* PtTa2S2Se4 (C2/m): r²SCAN-L (remark: doubtful: it includes the strain energy of another functional's geometry) formation energy -0.8 eV/atom
* CaO (P63/mmc): HSE06 hybrid DFT lattice constant a 3.984 Å, lattice constant c 4.771 Å, density 2.840 g/cm³, mean distance to the nearest neighbour 2.300 Å, shortest distance between two atoms 2.300 Å [measured: CaO (halite, Fm-3m): density = 3.35 g/cm³ (calculated from molar volume)]
* scandium niobium carbide Sc2Nb3C4 (C2/m): HSE06 hybrid DFT (remark: doubtful: it includes the strain energy of another functional's geometry) formation energy -0.8 eV/atom
* L12 Pd3Sn (Pm-3m), gallium substituting for palladium, 1-in-24 replacement: HSE06 hybrid DFT (remark: doubtful: it includes the strain energy of another functional's geometry) substitution energy 0.1 eV
* AlVO4 (Cmcm), (110) surface, 9.1 Å film: HSE06 hybrid DFT calculated band gap 2.9 eV
* SnTiO3 (P21/m), (010) surface, 3.7 Å film: PBEsol+U ionization potential 5.8 eV
* Sc-Pd-Zn compound Sc5Pd4Zn (P4/mmm): DFT-LDA (remark: doubtful: it includes the strain energy of another functional's geometry) formation energy -0.8 eV/atom
* Pd-Cu-Ga compound PdCuGa (I4mm), (100) slab, 7.7-Å-thick slab: r2SCAN meta-GGA work function 4.5 eV
* palladium tin arsenide Pd8SnAs2 (P-1), cadmium substituting for palladium (13-fold site), 1-in-24 replacement: HSE06 hybrid DFT (remark: doubtful: it includes the strain energy of another functional's geometry) substitution energy 0.1 eV
* Mo-Pd compound MoPd12 (Im-3), neutral molybdenum-on-palladium antisite, 26-atom supercell: HISS density of states within about 0.4 eV of the Fermi level 0.526 states/eV per atom
* yttrium gallium selenide Y3GaSe2 (Immm), (010) slab, 5.7-Å-thick slab: r2SCAN meta-GGA density of states within about 0.2 eV of the Fermi level 0.314 states/eV per atom
* SiTe (P-3m1), iodine substituting for tellurium (site 3 of 3), 1-in-24 replacement: r²SCAN+rVV10 density of states within about 0.4 eV of the Fermi level 0.174 states/eV per atom
* barium boride BaB6 (Pm-3m), neutral barium vacancy, 56-atom cell, Ba-rich growth conditions: r²SCAN+SOC formation energy 6.0 eV
* TiMoSTe3 (P3m1), tantalum substituting for titanium, 1-in-4 replacement: DFT-LDA (remark: doubtful: the moment doesn't fit the electron count, so bands are partly filled on this k-mesh) net spin moment of the cell 0.891 μB, largest spin moment on one atom 0.138 μB
* ordered Sc2Hf0.5Ti0.5O5 (Cm), neutral titanium-on-scandium antisite (site 2 of 4), supercell size: 48 atoms, reference: pure elements: r2SCAN meta-GGA formation energy 2.0 eV
* Lu-Pb compound LuPb2 (I4/mmm), (110) slab, 10.9-Å-thick slab: r2SCAN meta-GGA work function 3.9 eV
* Y6As2PS3 (P-1), Br substituting for S (site 2 of 2), 1 in 9: mBEEF density of states within about 0.4 eV of the Fermi level 0.325 states/eV per atom
* Ag2HgI4 (I-42m): r2SCAN meta-GGA volume 39 Å³/atom [measured: Ag2HgI4 (I-4): volume = 36.01 Å³/atom (diffraction)]
* copper gold oxide CuAuO2 (P63/mmc), (10-10) slab, 12.9-Å-thick slab: r2SCAN meta-GGA mean distance to the nearest neighbour 1.980 Å, distance between the film's outermost nuclei 11.94 Å, shortest distance between two atoms 1.923 Å
* BaSrCd2 (R3m): HSE06 hybrid DFT calculated band gap 0.0 eV
* Rh-Sn compound RhSn (P-3m1), cobalt substituting for rhodium, 1-in-18 replacement: HSE06 hybrid DFT density of states within about 0.4 eV of the Fermi level 0.315 states/eV per atom
* B1 NpSe: MACE-MPA-0 (machine-learned potential) formation energy -1.1 eV/atom
* mercury antimonide HgSb2 (I41/amd), (110) slab, 10.3-Å-thick slab: rMS-RPBEl work function 4.3 eV
* AgSe2O5 (P-1): rVV10 lattice constant a 5.650 Å, lattice constant b 6.806 Å, lattice constant c 7.487 Å